DFT results

Formula & Space group & System & experiment & Method & Remark & Result \\
\hline
PtSSe & - & freestanding sheet, biaxial in-plane strain ε = +0.8% & - & DFT-PBEsol & doubtful & E$_{vac}$ − E$_{CBM}$ 4.18 eV \\
Ga3N2P & P63mc & at 3 GPa & - & DFT-PBEsol & - & change in cell volume -2.165 % \\
wurtzite InSb & - & ε$_{biax}$ = +0.5% in the (11$\bar{2}$0) plane & unstrained InSb (F-43m): volume = 33.85 Å³/atom (diffraction) & revPBE+D3(BJ) & - & atomic volume 35.0 A^3/atom \\
TiSn5N8 & F-43m & - & - & PET-OMAD-S (machine-learned potential) & - & atomic volume 12.8 A^3/atom \\